Calculated properties

Ni [Fm-3m]
functional: LAK
volume: 11 Å³ per atom
lab value: volume 10.94 Å³/atom (diffraction)

huntite-type gadolinium iron borate
functional: r²SCAN+D4
volume: 10 Å³ per atom
lab value: volume 9.87 Å³/atom (297 K, diffraction)

YbB6 [Pm-3m]
functional: r²SCAN+D4
formation energy: -0.5 eV per atom

double perovskite barium yttrium tantalate [Fm-3m]
functional: B3LYP
calculated least direct gap: 5.30 eV
lab value: band gap 4.6 eV (powder, diffuse reflectance)

C15 Cu2Mg
functional: revPBE+D3
formation energy: -0.1 eV per atom
lab value: formation enthalpy -33.55 kJ/mol (298 K)

CaCu5-type lanthanum pentanickel
functional: hybrid DFT (HSE06)
spin moment of Ni: 0.91 μB

D022 Ni3V
functional: r²SCANh
lattice constant a: 3.475 Å
lattice constant c: 7.101 Å
lab value: a = 3.522, c = 7.184 Å (diffraction)

stibnite-type bismuth trisulfide
functional: r²SCAN+rVV10
highest phonon at Γ with LO-TO splitting: 305 cm⁻¹

cubic Laves phase Fe2Y
functional: revTPSS
volume: 15 Å³ per atom

Fe2B2O5 (iron pyroborate) [P-1]
functional: BLYP
volume: 10 Å³ per atom

chalcopyrite silver aluminum disulfide, at the r2SCAN geometry
functional: PBE0
calculated least direct gap: 3.85 eV
lab value: band gap 3.13 eV (single crystal, room-temperature gap)

rhombohedral Sb2Te3 [R-3m]
functional: LAK
calculated least direct gap: 0.52 eV

thorianite (thorium oxide)
functional: BEEF-vdW
volume: 15 Å³ per atom
lab value: volume 14.63 Å³/atom (diffraction)

AuTeI [P21/c], on the r2SCAN+rVV10 structure
functional: r²SCANh
calculated band gap: 1.5 eV
lab value: optical gap 0.9 eV (approximate value, spectral reflectance)

delta-titanium mononitride
functional: AM05
lattice constant a: 4.199 Å
lab value: a = 4.242 Å (rock-salt, relaxed)

FeBr2 (ferrous bromide) [P-3m1]
functional: revTPSS
spin moment of Fe: 3.46 μB
lab value: ordered moment 4.4 μB (hexagonal, for Fe, neutron diffraction)

monoclinic GeP [C2/m]
functional: B3LYP
remark: it relaxed far from the starting structure
formation energy: 0.0 eV per atom
lab value: formation enthalpy -24.3 kJ/mol (give or take 0.016, relative to white phosphorus, at 298 K, from the dissociation pressure)

bixbyite yttrium(III) oxide
functional: RPBE
formation energy: -3.4 eV per atom
lab value: formation enthalpy -1905 kJ/mol (C-type)

NiLuSi3 [Cmmm]
functional: r²SCAN+rVV10
cohesive energy: 5.48 eV per atom

magnesite (MgCO3) [R-3c]
functional: DFT-PBE
elastic constant C33: 141 GPa
elastic constant C44: 48.8 GPa
elastic constant C66: 82.6 GPa
lab value: C33 156 GPa (ultrasonic), C44 54.8 GPa (ultrasonic), C66 93 GPa (Brillouin scattering)

Cu3Ba2O4Cl2 [I4/mmm]
functional: RPBE
spin moment of Cu: 0.44 μB
lab value: ordered moment 0.61 μB (for Cu, 5 K, neutron powder diffraction)

FeAl2O4 (iron(II) aluminate) [Fd-3m]
functional: optB86b-vdW
remark: in its own antiferromagnetic order
net magnetic moment: 0.0 μB per atom

monoclinic aluminum molybdate
functional: PBE+U
static dielectric constant: 7

rock-salt thorium mononitride [Fm-3m]
functional: HSE06, corrected for spin-orbit coupling
formation energy: -1.6 eV per atom
lab value: formation enthalpy -90.6 kcal/mol (298 K, derived using literature Th3N4 formation enthalpy and assumed heat capacity change, N2 equilibrium pressure)

alpha-chromic oxide
functional: AM05
volume: 9 Å³ per atom
lab value: volume 9.64 Å³/atom (diffraction)

NaSb [P21/c]
functional: hybrid DFT (HSE06)
calculated least direct gap: 1.07 eV
lab value: band gap 0.8 eV (monoclinic, approximate)

rutile chromium dioxide [P42/mnm]
functional: PBE+D3
net magnetic moment: 0.7 μB per atom
lab value: saturation moment per atom 0.69 μB (0 K)

LiGaO2 [Pna21]
functional: AM05
lattice constant a: 5.417 Å
lattice constant b: 6.402 Å
lattice constant c: 5.042 Å
lab value: a = 5.402, b = 6.372, c = 5.007 Å (orthorhombic wurtzite-like, 300 K, Pna21 setting, on the paper's own axes)

LaOBr (lanthanum oxybromide) [P4/nmm]
functional: BLYP
remark: it relaxed far from the starting structure
volume: 38 Å³ per atom
lab value: volume 21.31 Å³/atom (diffraction)

Sc2ZnS4 [Fd-3m]
functional: r²SCAN+rVV10
volume: 20 Å³ per atom

Os2RbO6 [Fd-3m]
functional: LAK
spin moment of Os: 1.06 μB

double perovskite lanthanum magnesium titanate
functional: DFT (r2SCAN)
cohesive energy: 6.70 eV per atom